With PET-MAD-S 1.6 (machine-learned potential), we obtain for rhombohedral Ta2W3Nb2 (R-3m, #166) a volume of 17.1 Å³ per atom. Experimentally, HgS (P3221) has a volume of 23.55 Å³/atom (diffraction). Calculations on cinnabar (HgS) (P3221) with rVV10 yield a volume of 25.3 Å³ per atom.